Q: What does LDA give for monoclinic Ga2O3 (100) (t_film = 5.9 Å)?
A: The calculated smallest direct gap is 2.381 eV.
Experiment gives bulk Ga2O3 (β, C2/m) a smallest direct gap of 4.9 eV (ARPES).

Q: What does PBE+D2 give for tetragonal CaFeCoP2 (100) (space group I-4m2) (t_film = 7.6 Å) (remark: doubtful)?
A: The work function φ is 4.18 eV.

Task: estimate the PW91 result for a neutral Pt-on-Ga antisite (Pt_Ga) (4-fold site) in rhombohedral PtZnGa2Al2 (space group R3m) (24-atom cell, μ_i = μ_i(pure element)) (remark: doubtful: it includes the strain energy of another functional's geometry).
Answer: E_form -0.77 eV

Task: estimate the PW91 result for tetragonal TiTaO4 (110) (space group I41md) (t_film = 7.1 Å) (remark: doubtful).
Answer: N(E) within ~0.2 eV of E_F 0.241 states/eV per atom

Task: estimate the PBE+D3(BJ) result for trigonal Pt2STe2Se (space group P3m1).
Answer: N(E) within ~0.4 eV of E_F 0.286 states/eV per atom

Task: estimate the r2SCAN result for a neutral Mg vacancy defect (Vac_Mg) in B2 MgAu (space group Pm-3m) (32-atom supercell, Mg-rich conditions) (remark: doubtful: it includes the strain energy of another functional's geometry).
Answer: E_form 1.81 eV

Q: What does PBE give for monoclinic MgCdZn2Te4 (space group Cm)?
A: The shortest interatomic distance is 2.679 Å.

Task: estimate the PBE result for the (11-20) surface of YLuSe2F2 (space group R-3m) (4.0 Å film).
Answer: ionization potential 6.29 eV

Task: estimate the PBEsol result for a sheet of Zr4N4Cl3I (remark: doubtful).
Answer: EA 4.78 eV

Q: What does PBE+D3(BJ) give for an atomically thin sheet of rhombohedral PbSiCS (space group R3m) (thickness 1 layer) (remark: doubtful)?
A: The EA is 3.93 eV.

Q: What does SevenNet-l3i5 (machine-learned potential) give for hexagonal LaY (space group P-6m2)?
A: The second-order elastic constant C44 is 9.12 GPa.

Q: What does PBE0@PBE give for the (11-20) surface of NaNbO3 (space group R3c) (8.1 Å film)?
A: The calculated band gap is 5.45 eV.
As measured, bulk NaNbO3 (Pbcm) has a band gap of 3.4 eV (approximate typical value).

Task: estimate the PBE+D3(BJ) result for an atomically thin sheet of hexagonal WSTe (space group P63mc) (thickness 1 layer) (remark: doubtful).
Answer: EA 3.01 eV

Task: estimate the r2SCAN result for a sheet of NbSeSBr2 (space group C2/m) (1 layer).
Answer: ionization potential 5.82 eV

Q: What does HSE06@PBE give for a neutral Mo interstitial (Mo_i) in α-MoCl3 (supercell of 32 atoms)?
A: The calculated E_gap (HOMO-LUMO) is 0.930 eV, the total spin magnetic moment of the cell is 0.000 μ_B and the largest on-site spin moment is 1.526 μ_B.

Task: estimate the PBEsol result for fcc Pt (001) (t_film = 5.9 Å).
Answer: N(E) within ~0.2 eV of E_F 1.813 states/eV per atom

Q: What does PBEsol give for Se substituting for Bi in Tl2SbBi (space group P4/mmm) (1 in 8)?
A: The substitutional energy is -0.12 eV.

Task: estimate the PBEsol result for a neutral Sb interstitial (Sb_i) in trigonal InGa2AsSb2 (space group P3m1) (supercell of 24 atoms).
Answer: calculated E_gap (HOMO-LUMO) 0.000 eV

Task: estimate the r2SCAN result for the (11-20) surface of Al4PAs2Sb (space group P3m1) (6.1 Å film).
Answer: surface formation energy 0.73 J/m²

Task: estimate the PBEsol result for a neutral Ti vacancy defect (Vac_Ti) in monoclinic ZrTiO4 (space group P2/c) (36-atom cell, μ_i = μ_i(pure element)).
Answer: E_form 16.20 eV

Q: What does LDA give for a neutral In interstitial (In_i) in orthorhombic In3SbBi2 (space group Pmm2) (24-atom cell, μ_i = μ_i(pure element)) (remark: doubtful: it includes the strain energy of another functional's geometry)?
A: The E_form is 0.87 eV.

Q: What does PBEsol give for a (11-20) film of InN (about 7 Å thick, with Ga for the outermost In)?
A: The ionization potential is 5.73 eV.

Task: estimate the HSE06@PBE result for monoclinic ZnWO4 (010) (space group P2/c) (t_film = 11.4 Å).
Answer: calculated band gap 4.93 eV

Task: estimate the LDA result for an atomically thin sheet of tetragonal CuSnO2 (space group P4mm) (thickness 1 layer) (remark: doubtful).
Answer: work function φ 5.25 eV

Task: estimate the PW91 result for CaAgCoAs2 (space group I-4m2) (remark: not the ground state; doubtful: it includes the strain energy of another functional's geometry).
Answer: E_form -0.32 eV/atom

Q: What does PBE give for a neutral Si-on-Co antisite (site 2 of 2) in TiVCo2Si2 (space group Pmn21) (24-atom cell)?
A: The average outward displacement of the defect's nearest neighbors is 0.125 Å and the greatest distance moved by any host atom is 0.157 Å.

Task: estimate the r2SCAN result for cubic BiCl3 (space group Pm-3m).
Answer: average volume per atom 39.2 Å^3/atom
In experiments on BiCl3 (Pna21), the volume is 27.58 Å³/atom (diffraction).

Task: estimate the PBEsol result for FeB-type TiB (001) (t_film = 6.8 Å).
Answer: N(E) within ~0.2 eV of E_F 0.804 states/eV per atom

Q: What does PBEsol give for the (110) surface of MgTaN2 (space group P4/mmm) (4.4 Å film)?
A: The N(E) within ~0.2 eV of E_F is 0.276 states/eV per atom.

Task: estimate the PBE result for cubic CuAl3 (111) (space group Pm-3m) (t_film = 11.2 Å) (remark: doubtful: it includes the strain energy of another functional's geometry).
Answer: surface formation energy 0.77 J/m²

Q: What does MACE-MPA-0 (machine-learned potential) give for a neutral Ba vacancy defect (Vac_Ba) (site 2 of 2) in four-layer hexagonal BaRuO3 (40-atom cell, μ_i = μ_i(pure element))?
A: The E_form is 5.79 eV.

Q: What does PBE give for hexagonal TiTaAlC (11-20) (space group P63mc) (t_film = 6.1 Å)?
A: The N(E) within ~0.2 eV of E_F is 0.688 states/eV per atom.